Mg₄Pt₂GaGe (space group #187) by PBEsol => volume 17.5 Å³/atom
tetragonal SrMoO₄, (001) in-plane biaxial strain of +1.5% by HSE06 => calculated smallest direct gap 5.243 eV
ordered Fe₃Al₀.₅Ga₀.₅Ge₂ (space group #71) by SevenNet-l3i5 (machine-learned potential) => bulk modulus 132 GPa
Sr2CaZn (space group P4mm) by PBEsol (remark: without LO-TO splitting) => highest zone-center phonon 156 cm-1
B2 RuAl, (110) in-plane biaxial strain of +0.5% by vdW-DF-cx => volume 13.5 Å³/atom [observed: unstrained RuAl (Pm-3m): volume 13.39 Å³/atom (diffraction)]
HfTi3Sn8 (space group P422) by PBEsol => volume 22.2 Å³/atom
In₂Al₄As₃PSb₂ (space group #5) by r²SCAN => calculated band gap 0.91 eV
ordered Hg₀.₂₅Cd₀.₇₅S₀.₅Se₀.₅ (space group #25) by MACE-MPA-0 (machine-learned potential) => shear modulus (Hill average) 13.25 GPa, Young's modulus (Hill average) 36.09 GPa, Poisson's ratio (Hill average) 0.362, longitudinal speed of sound in a polycrystal 3.323 km/s, transverse speed of sound in a polycrystal 1.546 km/s, elastic Debye temperature 169.8 K